Simulation summary

At the r2SCANh level, Na2HgSiSe4 (I-4) (remark: without LO-TO splitting) shows a maximum zone-center phonon frequency (no LO-TO splitting) of 419 cm⁻¹.
According to HSEsol, cubic Na3SbSe4 (I-43m) (remark: without LO-TO splitting) has a maximum zone-center phonon frequency (no LO-TO splitting) of 264 cm⁻¹.
At the r2SCANh level, hexagonal perovskite Ba5Nb4O15 (remark: without LO-TO splitting) shows a maximum zone-center phonon frequency (no LO-TO splitting) of 866 cm⁻¹.
At the r2SCAN0 level, Ba3Y4O9 (R32) (remark: without LO-TO splitting) shows a maximum zone-center phonon frequency (no LO-TO splitting) of 683 cm⁻¹.
At the r2SCAN+U level, barium zinc divanadate (P2_1/c) (remark: without LO-TO splitting) shows a maximum zone-center phonon frequency (no LO-TO splitting) of 983 cm⁻¹.
At the r2SCANh level, strontium dioxide (I4/mmm) (remark: without LO-TO splitting) shows a maximum zone-center phonon frequency (no LO-TO splitting) of 958 cm⁻¹. When it is measured, the highest zone-centre phonon is 865 cm⁻¹ (powder, Raman).
At the r2SCAN level, Sr2Ga6O11 (Pnnm) (remark: without LO-TO splitting) shows a maximum zone-center phonon frequency (no LO-TO splitting) of 823 cm⁻¹.
According to r2SCANh, rubidium tetraperoxomolybdate(VI) (P2_1/c) (remark: without LO-TO splitting) has a maximum zone-center phonon frequency (no LO-TO splitting) of 976 cm⁻¹.